Calculated properties

We ran DFT-LDA on Hg2Zn2SeTe3 (Pmm2, No. 25) and found that its Debye temperature (elastic) is 178.9 K.
We ran DFT (PBEsol) on distrontium cuprate (Immm, No. 71) and found that its Debye temperature (elastic) is 448.5 K. As measured, it has a Debye temperature of 470.8 K (calorimetric, relaxation calorimetry).
When SnAl2Pd9 (P-3m1, No. 164) is calculated with PET-OMAD-S (machine-learned potential), the Debye temperature (elastic) is 312.5 K.
We ran DFT (PBEsol) on AlGaIr2 (P4/mmm, No. 123) and found that its Debye temperature (elastic) is 300.9 K.
When NaScCuAgCl6 (R3) is calculated with HSEsol+SOC, the Debye temperature (elastic) is 215.2 K.
When Ga2AlInS6 (Cm, No. 8) is calculated with DFT (PBEsol), the Debye temperature (elastic) is 356.4 K.
When GeSi5 (Imm2, No. 44) is calculated with PET-OMAD-S (machine-learned potential), the Debye temperature (elastic) is 496.7 K.
When Al3BN2P2 (P-4m2, No. 115) is calculated with DFT (PBEsol), the Debye temperature (elastic) is 792.3 K.
When LaY3O4F4 (I4mm) is calculated with SevenNet-l3i5+D3(BJ) (machine-learned potential), the Debye temperature (elastic) is 394.1 K.
We ran CAM-B3LYP on SrGeAs2O8 (C2/m, No. 12) and found that its Debye temperature (elastic) is 464.4 K.
We ran DFT-LDA on GaCsSbH (P3m1, No. 156) and found that its Debye temperature (elastic) is 211.4 K.
When PdTa2Si2 (Immm, No. 71) is calculated with hybrid DFT (HSE06), the Debye temperature (elastic) is 426.0 K.